{"formula": "3C-GaP", "xc": "PET-OMat-S (machine-learned potential)", "remark": "without LO-TO splitting", "highest zone-center phonon frequency [cm⁻¹]": 345, "expt.": "highest zone-centre phonon = 364.2 cm⁻¹ (far-infrared ellipsometry)"}
{"formula": "GaN", "sg": "P6_3/mmc, #194", "xc": "DFT-PBE", "remark": "without LO-TO splitting", "highest zone-center phonon frequency [cm⁻¹]": 576, "expt.": "GaN (F-43m): highest zone-centre phonon = 552 cm⁻¹"}
{"formula": "wurtzite CuCl", "sg": "P63mc", "case": "-3% biaxial strain in the (0001) plane", "xc": "DFT-PBEsol", "remark": "without LO-TO splitting", "highest zone-center phonon frequency [cm⁻¹]": 291, "expt.": "unstrained CuCl (F-43m): highest zone-centre phonon = 166 cm⁻¹ (4.2 K, inelastic neutron scattering)"}
{"formula": "ordered GaSe0.75S0.25", "sg": "P3m1, #156", "xc": "PBE+D3(BJ)", "remark": "without LO-TO splitting", "highest zone-center phonon frequency [cm⁻¹]": 333, "expt.": "GaSe0.75S0.25 (alloy, P-6m2): highest zone-centre phonon = 324.9 cm⁻¹ (300 K, Raman scattering)"}
{"formula": "SmMn2Si2", "sg": "I4/mmm", "case": "-1% biaxial strain in the (001) plane", "xc": "DFT-PBEsol", "remark": "without LO-TO splitting", "highest zone-center phonon frequency [cm⁻¹]": 393}
{"formula": "InTe", "sg": "P-6m2", "xc": "PBE+D4", "remark": "without LO-TO splitting", "highest zone-center phonon frequency [cm⁻¹]": 204}
{"formula": "SnTiCs4I12", "sg": "R-3m, #166", "xc": "MACE-MPA-0 (machine-learned potential)", "remark": "without LO-TO splitting", "highest zone-center phonon frequency [cm⁻¹]": 178}
{"formula": "Ge-I", "xc": "optB86b-vdW", "remark": "without LO-TO splitting", "highest zone-center phonon frequency [cm⁻¹]": 275, "expt.": "highest zone-centre phonon = 300.7 cm⁻¹ (diamond, single crystal, 298 K, Raman scattering)"}
{"formula": "fluorite-type Al2Pt", "case": "-2% biaxial strain in the (001) plane", "xc": "DFT-PBEsol", "remark": "without LO-TO splitting", "highest zone-center phonon frequency [cm⁻¹]": 325}
{"formula": "B2NP", "sg": "P3m1, #156", "case": "+1% uniaxial strain along [1-100]", "xc": "DFT-PBEsol", "remark": "without LO-TO splitting", "highest zone-center phonon frequency [cm⁻¹]": 973}
{"formula": "ZrCl", "case": "2D sheet, -0.8% biaxial strain in its plane", "xc": "PET-OMAD-S (machine-learned potential)", "remark": "without LO-TO splitting", "highest zone-center phonon frequency [cm⁻¹]": 300}
{"formula": "Cu5As", "sg": "R32", "xc": "SevenNet-l3i5 (machine-learned potential)", "remark": "without LO-TO splitting", "highest zone-center phonon frequency [cm⁻¹]": 221}
{"formula": "TiLaRbO4", "sg": "I4mm, #107", "xc": "DFT-PBEsol", "remark": "without LO-TO splitting", "highest zone-center phonon frequency [cm⁻¹]": 859}
{"formula": "MoWTaSi6", "sg": "Cm, #8", "xc": "SevenNet-0 (machine-learned potential)", "remark": "without LO-TO splitting", "highest zone-center phonon frequency [cm⁻¹]": 344}
{"formula": "CaF2-type NiSi2", "case": "-1.5% uniaxial strain along [110]", "xc": "DFT-PBE", "remark": "without LO-TO splitting", "highest zone-center phonon frequency [cm⁻¹]": 326}
{"formula": "TiSiC2", "sg": "P3m1, #156", "xc": "DFT (LDA)", "remark": "without LO-TO splitting", "highest zone-center phonon frequency [cm⁻¹]": 731}
{"formula": "θ-TaN", "sg": "P-6m2, #187", "case": "-2% biaxial strain in the (0001) plane", "xc": "DFT-PBEsol", "remark": "without LO-TO splitting", "highest zone-center phonon frequency [cm⁻¹]": 581}
{"formula": "α-quartz SiO2", "sg": "P3_221, #154", "case": "+2.4% biaxial strain in the (0001) plane", "xc": "DFT-PBEsol", "remark": "without LO-TO splitting", "highest zone-center phonon frequency [cm⁻¹]": 1148, "expt.": "unstrained SiO2 (P3221): highest zone-centre phonon = 1157 cm⁻¹ (1.5 K, infrared reflectivity fit)"}
{"formula": "ordered Sn0.5Si0.5C", "sg": "R3m, #160", "xc": "DFT-PBE", "remark": "without LO-TO splitting", "highest zone-center phonon frequency [cm⁻¹]": 863}
{"formula": "Ge7C", "sg": "P3m1", "xc": "DFT-PBE", "remark": "without LO-TO splitting", "highest zone-center phonon frequency [cm⁻¹]": 593}
{"formula": "Hg4CsAs3", "sg": "P4/mmm, #123", "xc": "PET-MAD-S 1.6 (machine-learned potential)", "remark": "without LO-TO splitting", "highest zone-center phonon frequency [cm⁻¹]": 135}
{"formula": "NbS2", "case": "2D sheet, +3% biaxial strain in its plane", "xc": "MACE-MPA-0 (machine-learned potential)", "remark": "without LO-TO splitting", "highest zone-center phonon frequency [cm⁻¹]": 340}
{"formula": "W3MoGeSi7", "sg": "Pmm2", "xc": "PET-MAD-S 1.6 (machine-learned potential)", "remark": "without LO-TO splitting", "highest zone-center phonon frequency [cm⁻¹]": 451}
{"formula": "rock salt PbSe", "sg": "Fm-3m, #225", "case": "+2% biaxial strain in the (001) plane", "xc": "DFT-PBEsol", "remark": "without LO-TO splitting", "highest zone-center phonon frequency [cm⁻¹]": 60, "expt.": "unstrained PbSe (NaCl type, Fm-3m): zone-centre TO phonon = 44 cm⁻¹ (77 K)"}